DFT results

La2Zn17 (space group R-3m, no. 166) / DFT-PBEsol / volume per atom 16 Å³/atom; vs measured: volume 16.89 Å³/atom (diffraction)
Ti5SSe8Te (space group P3m1, no. 156) / r²SCAN+D3(BJ) / D(E) averaged from about 0.4 eV below to about 0.4 eV above EF 0.330 states/eV per atom
Pt3Cu2 (space group R-3m, no. 166), at 10 gigapascals / DFT-HSE06 / calculated Eg 0.0 eV
Nb7Mo (space group P4/mmm, no. 123) / GFN1-xTB (tight binding) / Voigt–Reuss–Hill shear modulus 41.99 GPa / Young's modulus (Voigt–Reuss–Hill average) 111.9 GPa / elastic stiffness c11 156.5 GPa / elastic stiffness c12 91.16 GPa / elastic stiffness c13 87.96 GPa / elastic stiffness c33 153.8 GPa